ScAu2Al (Fm-3m): theory against experiment

Lattice constant a: calculated: DFT-r2SCAN 6.549 Å; DFT-PBEsol 6.508 Å | measured: 6.526 Å (polycrystal, powder X-ray diffraction); 6.53 Å
Band gap: calculated: DFT-r2SCAN 0.00 eV; DFT-PBEsol 0.00 eV; vdW-DF-cx 0.00 eV; r2SCAN+rVV10 0.00 eV; N12 0.00 eV; DFT-PBE 0.00 eV; DFT-HSE06 0.00 eV; WC 0.00 eV; SCAN 0.00 eV; rev-vdW-DF2 0.00 eV; PBEsol+SOC 0.00 eV; HISS 0.00 eV; DFT (LDA) 0.00 eV; revTPSS 0.00 eV | measured: 0 eV (a metal, no gap)
Electron-phonon coupling: calculated: DFT-r2SCAN 1.37; linear response in PBEsol 1.22; linear response in r2SCAN 1.39 | measured: 0.77 (by McMillan's formula, inverted McMillan formula from Tc and the Debye temperature)
Superconducting temperature: calculated: anisotropic Eliashberg theory in PBEsol 4.6 K; anisotropic Eliashberg theory in r2SCAN 5.2 K; r2SCAN, by Allen and Dynes formula 5.5 K; DFT-r2SCAN 4.9 K; isotropic Eliashberg theory in PBEsol 4.4 K; r2SCAN, by McMillan's formula 5 K; isotropic Eliashberg theory in r2SCAN 5 K | measured: 4.95 K (from the heat capacity, on a polycrystal)